Simulation summary

Formula & Symmetry & Theory & Volume [Å³/atom] & observed \\
\hline
orthorhombic ZrTiTaGe₂ & Cmmm, orthorhombic & BEEF-vdW & 17.5 & - \\
hexagonal TaZn₃ & P6₃/mmc, hexagonal & r²SCAN & 14.7 & - \\
CdTe & - & SevenNet-0 (machine-learned potential) & 36.4 & volume = 34.01 Å³/atom (diffraction) \\
C40 TiSi₂ & P6₂22, hexagonal & r²SCAN & 14.0 & TiSi2 (Fddd): volume = 14.14 Å³/atom (diffraction) \\
tetragonal Fe₂Ir₂Mn₂AlGa & P4̄m2, tetragonal & PBEsol & 12.9 & - \\
orthorhombic Ti₆Cu₄In₅Pb & Amm2, orthorhombic & HISS & 17.3 & - \\
orthorhombic Cs₂InBr₂Cl₃ & Fmm2, orthorhombic & PET-OMat-S+D3(BJ) (machine-learned potential) & 38.2 & - \\
orthorhombic NbVMo₂Pt₈ & Fmmm, orthorhombic & PBEsol & 14.9 & - \\